CaS4Ti2 (space group No. 227) by DFT-PBEsol → formation energy from the elements -1.46 eV/atom
R8 silicon by DFT (LDA) → average volume per atom 17.4 Å³/atom [measured: Si (Fd-3m): volume 20.02 Å³/atom (298 K, diffraction)]
SbSe4V (space group No. 187), magnetic moments reversed on every other (0001) plane by DFT (LDA) → average volume per atom 21.8 Å³/atom
SSeSi, 2D sheet by DFT-PBE (remark: doubtful) → IP 5.96 eV
Co3NiSi8 (space group No. 12) by DFT-r2SCAN → DOS within ~0.4 eV of EF 0.249 states/eV per atom
GeSe (germanium selenide), 2D sheet, uniaxial strain of -2% in the sheet plane, transverse to the shortest primitive vector by DFT-PBE → EA 3.39 eV
MnNiP (space group P-62m), +1.6% biaxial strain in the (0001) plane, other dimensions held by PET-OMat-S (machine-learned potential) → strain energy 5.568 meV per atom, average in-plane normal stress (+ tensile, − compressive) 4.673 GPa
Cd3SeTe2 (space group No. 164) by DFT-r2SCAN → DOS within ~0.2 eV of EF 0.299 states/eV per atom
CaPd2Si2 (space group I4/mmm) by PET-OMAD-S (machine-learned potential) → average volume per atom 17.0 Å³/atom
SrTiO3 (space group Imma), -1.5% uniaxial strain along [100] by RPBE → strain energy 2.448 meV per atom, uniaxial stress σ (positive in tension) -4.134 GPa
Fe2O6SrZr (space group No. 123), under 4 GPa by rigid-ion Morse (force field) → average volume per atom 11.0 Å³/atom
ordered Zr0.5Ti0.5Si2 (space group No. 22), +0.8% isotropic strain within the (010) plane by DFT-PBEsol → DOS within ~0.2 eV of EF 0.355 states/eV per atom, strain energy 2.249 meV per atom, average in-plane normal stress (+ tensile, − compressive) 3.289 GPa